With DFT (PBE), we obtain for magnesite (magnesium carbonate) a lattice parameter a of 4.685 Å, a unit cell dimension c of 15.18 Å, a density of 2.912 g/cm^3 and a mean nearest-neighbour (NN) spacing of 1.463 Å. In experiments on it, a = 4.633, c = 15.016 Å (magnesite) and the density is 2.96 g/cm³ (magnesite, specific gravity). Calculations on V2O5 [I4/mmm] (on the lattice of Ta2O5) with AM05 yield an average DOS within approximately ±0.2 eV of the Fermi level of 0.401 states/eV per atom. With DFT (PBEsol), we obtain for RuFeCr2N [P4/mmm, tetragonal] a lattice parameter a of 3.767 Å, a unit cell dimension c of 3.659 Å, a density of 8.793 g/cm^3, a mean nearest-neighbour (NN) spacing of 2.010 Å, a minimum first-shell coordination distance d_min of N of 1.830 Å and a longest N–neighbour distance in the first coordination sphere of 1.883 Å. Calculations on GeSSe [P3m1, trigonal] (+1% uniaxial strain along [1-100]) with PBE+D3 yield a min. optical phonon freq. at Γ (imag. as negative) of 145.0 cm-1. Calculations on GeBi3SbTe7 [P3m1] (-3% biaxial strain in the (0001) plane) with rev-vdW-DF2 yield a strain perpendicular to the (0001) plane of 3.455 %. With DFT (PBEsol), we obtain for InK2As [P63/mmc, hexagonal] (on the lattice of K2NaAs) an average DOS within approximately ±0.2 eV of the Fermi level of 0.407 states/eV per atom. With DFT (PBEsol), we obtain for AlGaInP3 [C222, orthorhombic] a direction-averaged hole mass m_h (harmonic mean) of 0.239 m0, a Hill shear modulus of 41.95 GPa, a Hill-averaged Young's modulus of 106.9 GPa, a maximum zone-centre phonon frequency ω_max of the modelled cell of 419.9 cm-1 and a total-energy difference E − E(ordered Imm2) of 0.588 meV/atom. With DFT (PBE), we obtain for a sheet of vanadium disulfide (VS2) a highest spin magnetic moment among all atomic sites of 0.906 μB. With HSE06@PBE, we obtain for Zn4GeSiO8 [I-4, tetragonal] (+1.2% shear strain between [001] and [100]) a calculated band gap E_g of 4.2 eV. Calculations on Mo7Ta [P2/m, monoclinic] with PET-OMat-S (machine-learned potential) yield an incompressibility of 243 GPa. Calculations on LiBO2 [P21/c] (-0.75% uniaxial strain along [001]) with DFT (PBEsol) yield a longest O–neighbour distance in the first coordination sphere of 1.413 Å and a mean strain normal to the load axis of 0.030 %. Calculations on Ga4P3As [R-3m, rhombohedral] with RPBE yield a calculated band gap E_g of 0.0 eV. Measurements on GaP0.75As0.25 (alloy, F-43m) find a band gap of 2.12 eV (300 K, indirect, single-crystal epitaxial film, optical measurement). Calculations on SZO (SrZrO3) [Amm2, orthorhombic] with DFT (PBE) yield a ΔE_f of -3.3 eV/atom. Measurements on SrZrO3 (Pnma) find a formation enthalpy of -1767.3 kJ/mol (298 K). Calculations on L10 NiFe [P4/mmm] (at 6 GPa) with DFT (PBEsol) yield a lattice parameter a of 2.442 Å, a unit cell dimension c of 3.509 Å, a density of 9.086 g/cm^3, a mean nearest-neighbour (NN) spacing of 2.442 Å, a minimum first-shell coordination distance d_min of Ni of 2.442 Å and a longest Ni–neighbour distance in the first coordination sphere of 2.462 Å. Experimentally, NiFe (P4/mmm) at ambient pressure has a = 2.533, c = 3.582 Å (diffraction). Experimentally, NiFe (tetrataenite, P4/mmm) at ambient pressure has a density of 8.28 g/cm³. With TPSS, we obtain for Ga2AlP2Sb [P3m1] (remark: doubtful: the gap is so narrow that the bands may be crossed or inverted) a calculated band gap E_g of 0.0 eV. Calculations on Sn4C3Ge [R3m, rhombohedral] with rev-vdW-DF2 yield an average DOS within approximately ±0.2 eV of the Fermi level of 0.228 states/eV per atom. Calculations on tetragonal hafnia (+1.2% uniaxial strain along [001]) with MACE-MPA-0+D3(BJ) (machine-learned potential) yield a cell volume per atom of 11 Å3/atom. In experiments on unstrained HfO2 (P21/c), the volume is 11.53 Å³/atom (diffraction). Calculations on TaW2Si6 [C222] with PET-OMat-S (machine-learned potential) yield a Hill shear modulus of 131.4 GPa and a Hill-averaged Young's modulus of 324.3 GPa. Calculations on Sc2YN3 [P-3m1, trigonal] with DFT (PBEsol) yield an average DOS within approximately ±0.4 eV of the Fermi level of 0.042 states/eV per atom. With DFT-LDA, we obtain for WV2Ge6 [C222, orthorhombic] a ΔE_f of -0.2 eV/atom. With MACE-MPA-0 (machine-learned potential), we obtain for Na3As-type lithium phosphide a min. optical phonon freq. at Γ (imag. as negative) of 124.5 cm-1. With optB88-vdW, we obtain for Mo2W2Se3Te5 [P3m1, trigonal] (+2% uniaxial strain along [0001]) a calculated smallest direct gap of 0.376 eV. Calculations on AgLiCSe3 [Cc, monoclinic] (at 3 GPa) with r2SCAN meta-GGA yield a calculated band gap E_g of 0.9 eV. With optB86b-vdW, we obtain for SnTe2O6 [Pa-3, cubic] a m_e* of 0.49 m0.